First-principles data

When Cs₆V₂Cl₇F₅ (space group P4/mmm) is calculated with r2SCAN+U (remark: the magnetic order is undecided), the highest magnetic moment on any atom is 1.54 Bohr magnetons and the saturation magnetization is 0.00 T.
When Li₂Ni₃O₆ (lithium nickel oxide) (space group P-1) is calculated with r2SCAN+U, the highest magnetic moment on any atom is 0.97 Bohr magnetons, the saturation magnetization is 0.00 T and the energetic preference for ferromagnetism over the lowest-lying alternative ordering is -7 meV per magnetic atom.
We ran r2SCAN+U on Mn₂AlOsO₆ (manganese aluminum osmium oxide) (space group R3) and found that its highest magnetic moment on any atom is 4.06 Bohr magnetons, its saturation magnetization is 0.77 T and its energetic preference for ferromagnetism over the lowest-lying alternative ordering is 37 meV per magnetic atom.
We ran r2SCAN+U on NaLaVO₄ (sodium lanthanum vanadium oxide) (space group P4/nmm) and found that its highest magnetic moment on any atom is 0.70 Bohr magnetons, its saturation magnetization is 0.00 T and its energetic preference for ferromagnetism over the lowest-lying alternative ordering is -35 meV per magnetic atom.
When AgTcF₇ (silver technetium fluoride) (space group P-1) is calculated with r2SCAN+rVV10, the highest magnetic moment on any atom is 1.04 Bohr magnetons and the saturation magnetization is 0.28 T.
We ran r2SCAN+U+rVV10 on cobalt orthotitanate (Co₂TiO₄) (space group Fd-3m) and found that its highest magnetic moment on any atom is 2.60 Bohr magnetons, its saturation magnetization is 0.94 T and its energetic preference for ferromagnetism over the lowest-lying alternative ordering is 3 meV per magnetic atom. In experiments on Co2TiO4 (alloy, Fd-3m), the ordered moment is 2.11 μB (for Co, 1.6 K, neutron powder diffraction).
We ran DFT (r2SCAN) on NiMnO₃ (nickel manganese oxide) (space group Im-3) and found that its highest magnetic moment on any atom is 4.52 Bohr magnetons, its saturation magnetization is 0.63 T, its spin polarization ratio at the Fermi energy (absolute value) is 100 % and its energetic preference for ferromagnetism over the lowest-lying alternative ordering is -8 meV per magnetic atom. As measured, NiMnO3 (R-3) has an ordered moment of 2.2 μB (for Mn, neutron diffraction). As measured, NiMnO3 (ilmenite, R-3) has a saturation magnetisation of 0.126 T (298 K).
We ran r2SCAN+U on CsBa₂Fe₂F₁₁ (cesium barium iron fluoride) (space group I4/mmm) and found that its highest magnetic moment on any atom is 4.06 Bohr magnetons, its saturation magnetization is 0.00 T and its energetic preference for ferromagnetism over the lowest-lying alternative ordering is -27 meV per magnetic atom.
When MnFeO₂ (manganese iron oxide) (space group P-4m2) is calculated with r2SCAN+U, the highest magnetic moment on any atom is 4.02 Bohr magnetons, the saturation magnetization is 0.23 T and the energetic preference for ferromagnetism over the lowest-lying alternative ordering is -154.7 meV per magnetic atom.
We ran r2SCAN+U on Cs₃VF₅ (cesium vanadium fluoride) (space group P6₃/mcm) and found that its highest magnetic moment on any atom is 2.29 Bohr magnetons, its saturation magnetization is 0.00 T and its energetic preference for ferromagnetism over the lowest-lying alternative ordering is -7 meV per magnetic atom.
We ran r2SCAN+U on CsMnO(TeO₃) (space group C2/m) and found that its highest magnetic moment on any atom is 3.21 Bohr magnetons, its saturation magnetization is 0.00 T and its energetic preference for ferromagnetism over the lowest-lying alternative ordering is -36 meV per magnetic atom.
When AuRh(CN)₂ (space group Cmmm) is calculated with DFT (r2SCAN) (remark: the magnetic order is undecided), the highest magnetic moment on any atom is 0.27 Bohr magnetons, the saturation magnetization is 0.00 T, the spin polarization ratio at the Fermi energy (absolute value) is 0.0 % and the energetic preference for ferromagnetism over the lowest-lying alternative ordering is -1 meV per magnetic atom.
We ran DFT (r2SCAN) on Rb₂K₂RuO₄ (rubidium potassium ruthenium oxide) (space group C2/m) (remark: the magnetic order is undecided) and found that its highest magnetic moment on any atom is 0.99 Bohr magnetons, its saturation magnetization is 0.00 T and its energetic preference for ferromagnetism over the lowest-lying alternative ordering is -1 meV per magnetic atom.
We ran PBE+U on CoFeF₆ (cobalt iron fluoride) (space group P2₁/c) and found that its highest magnetic moment on any atom is 3.99 Bohr magnetons, its saturation magnetization is 0.00 T and its energetic preference for ferromagnetism over the lowest-lying alternative ordering is -182 meV per magnetic atom.
When Mo₂Fe₃Si (molybdenum iron silicide) (space group P6₃/mmc) is calculated with DFT (r2SCAN), the highest magnetic moment on any atom is 2.48 Bohr magnetons, the saturation magnetization is 1.13 T, the spin polarization ratio at the Fermi energy (absolute value) is 9 % and the energetic preference for ferromagnetism over the lowest-lying alternative ordering is 15 meV per magnetic atom.
When Cr2SbO3(BO3) (space group R3) is calculated with DFT (r2SCAN), the highest magnetic moment on any atom is 2.31 Bohr magnetons, the saturation magnetization is 0.00 T and the energetic preference for ferromagnetism over the lowest-lying alternative ordering is -164 meV per magnetic atom.
When Fe₃V₃O₁₀ (iron vanadium oxide) (space group P-1) is calculated with r2SCAN+U, the highest magnetic moment on any atom is 3.98 Bohr magnetons and the saturation magnetization is 0.78 T.
When SrCuF₄ (strontium copper fluoride) (space group I4/mcm) is calculated with r2SCAN+rVV10, the highest magnetic moment on any atom is 0.76 Bohr magnetons, the saturation magnetization is 0.00 T and the energetic preference for ferromagnetism over the lowest-lying alternative ordering is -1 meV per magnetic atom.
We ran DFT (r2SCAN) on intermetallic Ca₂MnFeSn₂ (space group P4/nmm) and found that its highest magnetic moment on any atom is 4.15 Bohr magnetons, its saturation magnetization is 0.00 T, its spin polarization ratio at the Fermi energy (absolute value) is 0.0 % and its energetic preference for ferromagnetism over the lowest-lying alternative ordering is -186 meV per magnetic atom.
When YbNiBeSi₂ (ytterbium nickel beryllium silicide) (space group I-4m2) is calculated with DFT (r2SCAN), the highest magnetic moment on any atom is 0.34 Bohr magnetons, the saturation magnetization is 0.00 T, the spin polarization ratio at the Fermi energy (absolute value) is 0.0 % and the energetic preference for ferromagnetism over the lowest-lying alternative ordering is -2.7 meV per magnetic atom.
We ran DFT (r2SCAN) on Cs4CuNiS4 (space group I222) and found that its highest magnetic moment on any atom is 1.45 Bohr magnetons, its saturation magnetization is 0.00 T and its energetic preference for ferromagnetism over the lowest-lying alternative ordering is -7 meV per magnetic atom.
We ran DFT (r2SCAN) on Gd3B2N4 (space group Immm) and found that its highest magnetic moment on any atom is 6.96 Bohr magnetons, its saturation magnetization is 0.00 T, its spin polarization ratio at the Fermi energy (absolute value) is 0.0 % and its energetic preference for ferromagnetism over the lowest-lying alternative ordering is -9 meV per magnetic atom.
We ran r2SCAN+rVV10 on MgMnP₂S₆ (space group C2) and found that its highest magnetic moment on any atom is 4.36 Bohr magnetons, its saturation magnetization is 0.00 T and its energetic preference for ferromagnetism over the lowest-lying alternative ordering is -5 meV per magnetic atom.
When half-Heusler MnCoSb is calculated with DFT (r2SCAN), the highest magnetic moment on any atom is 3.68 Bohr magnetons, the saturation magnetization is 0.73 T, the spin polarization ratio at the Fermi energy (absolute value) is 68 % and the energetic preference for ferromagnetism over the lowest-lying alternative ordering is 25.1 meV per magnetic atom. Experiment gives it a saturation moment per atom of 1.33 μB (C1b).
When RbVWCl₆ (rubidium vanadium tungsten chloride) (space group Cm) is calculated with r2SCAN+U+rVV10, the highest magnetic moment on any atom is 2.41 Bohr magnetons, the saturation magnetization is 0.00 T and the energetic preference for ferromagnetism over the lowest-lying alternative ordering is -186 meV per magnetic atom.
We ran DFT (r2SCAN) on intermetallic Sc₆RuPtGa (space group Immm) and found that its highest magnetic moment on any atom is 0.04 Bohr magnetons, its saturation magnetization is 0.03 T, its spin polarization ratio at the Fermi energy (absolute value) is 0.0 % and its energetic preference for ferromagnetism over the lowest-lying alternative ordering is 0.2 meV per magnetic atom.
We ran DFT (r2SCAN) on intermetallic Mn₂Pd₂Al (space group I4/mmm) and found that its highest magnetic moment on any atom is 3.89 Bohr magnetons, its saturation magnetization is 0.00 T, its spin polarization ratio at the Fermi energy (absolute value) is 0.0 % and its energetic preference for ferromagnetism over the lowest-lying alternative ordering is -271 meV per magnetic atom.
We ran r2SCAN+U on CsCo2O4 (space group I4/mmm) and found that its highest magnetic moment on any atom is 2.40 Bohr magnetons, its saturation magnetization is 0.00 T and its spin polarization ratio at the Fermi energy (absolute value) is 0.0 %.
We ran r2SCAN+U on Zn₄CoO₅ (zinc cobalt oxide) (space group P3m1) and found that its highest magnetic moment on any atom is 2.46 Bohr magnetons, its saturation magnetization is 0.00 T and its energetic preference for ferromagnetism over the lowest-lying alternative ordering is -45 meV per magnetic atom.
When MgTiSeCl₃ (space group P3m1) is calculated with r2SCAN+U+rVV10 (remark: the magnetic order is undecided), the highest magnetic moment on any atom is 0.87 Bohr magnetons, the saturation magnetization is 0.09 T and the energetic preference for ferromagnetism over the lowest-lying alternative ordering is 0.0 meV per magnetic atom.
We ran r2SCAN+U on Cs₂NaNiF₆ (cesium sodium nickel fluoride) (space group C2/m) (remark: the magnetic order is undecided) and found that its highest magnetic moment on any atom is 2.24 Bohr magnetons, its saturation magnetization is 0.14 T and its energetic preference for ferromagnetism over the lowest-lying alternative ordering is 0.0 meV per magnetic atom.
We ran DFT (r2SCAN) on SrMnPF (space group P4/nmm) and found that its highest magnetic moment on any atom is 3.74 Bohr magnetons, its saturation magnetization is 0.00 T and its energetic preference for ferromagnetism over the lowest-lying alternative ordering is -559 meV per magnetic atom.